monoclinic Bi2SSe2 (No. 8) by HSE06+D3(BJ) => calculated VBM–CBM gap 1.14 eV
IrPtSi (F-43m) by PET-OMAD-S (machine-learned potential) => enthalpy of formation -0.70 eV per atom
scheelite scandium vanadate (001), thickness t = 7.9 Å by HISS => calculated minimum vertical band gap 4.884 eV [experiment: bulk ScVO4 (I41/amd): optical gap 3.49 eV (77 K, lowest band of the luminescence excitation spectrum)]
tetragonal AgBa2O6Sb (No. 87) by MS0 (remark: doubtful: it includes the strain energy of another functional's geometry) => enthalpy of formation -1.91 eV per atom
rhombohedral Ge2N4Zr (No. 160), Al-for-Ge substitution (AlGe) (3-fold site), site fraction 1/8 by HLE17 => net spin magnetic moment per cell 0.999 Bohr magnetons, largest single-site spin moment (m_max) 0.084 Bohr magnetons
triclinic ClI5NbRb (No. 1) by HSE06 (remark: doubtful) => CBM effective mass 1.03 m_0
monoclinic HgLiTe2Tl (No. 12) by rev-vdW-DF2 => reciprocal of the direction-averaged inverse hole effective mass 0.458 m_0
tetragonal BaPtTi (No. 129) by HSE06 => density of electronic states g(E) within roughly 0.2 eV on either side of the Fermi level 0.990 states/eV per atom
monoclinic Ir2PdY3 (No. 12), Pt-for-Pd substitution (PtPd), site fraction 1/4 by HSE06 => density of electronic states g(E) within roughly 0.4 eV on either side of the Fermi level 0.343 states/eV per atom
gamma-MoC (P-6m2), Gd substituting for Mo, 1 in 18 by PBEsol => density of electronic states g(E) within roughly 0.4 eV on either side of the Fermi level 0.347 states/eV per atom, spin polarization P close to the Fermi level -0.92 %, net spin magnetic moment per cell 7.182 Bohr magnetons, largest single-site spin moment (m_max) 6.805 Bohr magnetons
orthorhombic As2GaIn (No. 25), P-for-As substitution (PAs) (next to 3 Ga and 1 In), site fraction 1/12 by SevenNet-l3i5 (machine-learned potential) => energy of substitution -0.07 eV
cubic AlY2Zn (110) (No. 225), thickness t = 7.5 Å by SevenNet-0 (machine-learned potential) => specific surface energy 0.89 J/m²
tetragonal BNbV (100) (No. 139), thickness t = 6.6 Å by HSE06 (remark: doubtful: it includes the strain energy of another functional's geometry) => specific surface energy 3.60 J/m²
tetragonal Au2HfZr3 (110) (No. 99), thickness t = 6.9 Å by HSE06 => calculated VBM–CBM gap 0.00 eV
orthorhombic NSnZr3 (100) (No. 63), thickness t = 3.4 Å by vdW-DF2 => density of electronic states g(E) within roughly 0.2 eV on either side of the Fermi level 0.939 states/eV per atom
triclinic CdMgTe10Zn8 (No. 1), neutral Zn-on-Te antisite (ZnTe) (site 8 of 10), 40-atom cell, chemical potentials of the pure elements by PBEsol (remark: doubtful) => E_form 3.23 eV
trigonal C2NTaTi2 (No. 164) by r2SCAN => density of electronic states g(E) within roughly 0.2 eV on either side of the Fermi level 0.335 states/eV per atom
monoclinic Al9Co2Y3 (No. 12), neutral Co-on-Y antisite (CoY) (17-fold site), periodic cell with 28 atoms by r2SCAN => average displacement of first-nearest-neighbor atoms away from the defect site -0.065 angstrom, largest host-atom relaxation distance 1.447 angstrom
orthorhombic Ni2P3Ti4 (010) (No. 38), thickness t = 21.4 Å by optPBE-vdW (remark: doubtful: the smearing may have much effect on the result) => workfunction 3.88 eV
L10 IrNb (101), thickness t = 11.4 Å by rVV10 (remark: doubtful: the cells may differ in a second way, such as a distortion that only some of them made, so their differences needn't come from the stated change) => workfunction 4.52 eV
rhombohedral nickel carbide by PBEsol+DMFT => maximum long-time d-shell magnetic moment in the paramagnetic phase 0.068 Bohr magnetons, largest instantaneous d-shell moment m_inst 1.051 Bohr magnetons
tetragonal IrRu (110) (No. 141), thickness t = 9.4 Å by MS-PBEl => density of electronic states g(E) within roughly 0.2 eV on either side of the Fermi level 1.261 states/eV per atom
orthorhombic BaCuGa2 (No. 63) by PET-MAD-S 1.6 (machine-learned potential) => enthalpy of formation -0.43 eV per atom
trigonal Ca6OSn2 (0001) (No. 164), thickness t = 11.3 Å by PBEsol => workfunction 3.28 eV
Mo2Ir3Rh3 (P-6m2), neutral Mo vacancy (site 2 of 2), 24-atom cell by r2SCAN => density of electronic states g(E) within roughly 0.4 eV on either side of the Fermi level 0.672 states/eV per atom
antifluorite lithium sulfide (No. 225), Zn-for-Li substitution (ZnLi), site fraction 1/32 by LAK (remark: doubtful: the moment doesn't fit the electron count, so bands are partly filled on this k-mesh) => net spin magnetic moment per cell 0.778 Bohr magnetons, largest single-site spin moment (m_max) 0.128 Bohr magnetons
orthorhombic Cu5Pd6Ta (010) (No. 65), thickness t = 17.6 Å by vdW-DF3-opt1 (remark: doubtful: it includes the strain energy of another functional's geometry) => specific surface energy 1.80 J/m²
6H-PbI2 (P3m1), sheet, 1 layer by PBE0@PBE => electron affinity 3.27 eV
rhombohedral Fe2LaSi (11-20) (No. 166), thickness t = 8.1 Å by PBEsol+DMFT => maximum long-time d-shell magnetic moment in the paramagnetic phase 1.812 Bohr magnetons, largest instantaneous d-shell moment m_inst 2.333 Bohr magnetons, mass enhancement m*/m 3.468
rhombohedral Pt4Rh (0001) (No. 166), thickness t = 11.2 Å by SOGGA (remark: doubtful: it includes the strain energy of another functional's geometry) => specific surface energy 1.92 J/m²
triclinic C3Hf2Zr2 (No. 2), N-for-C substitution (NC) (next to 3 Hf and 3 Zr), site fraction 1/12 by LDA => density of electronic states g(E) within roughly 0.4 eV on either side of the Fermi level 0.349 states/eV per atom
InGaSSe2 (R3m), sheet, 1 layer by PET-OMat-S+D3(BJ) (machine-learned potential) => enthalpy of formation -0.54 eV per atom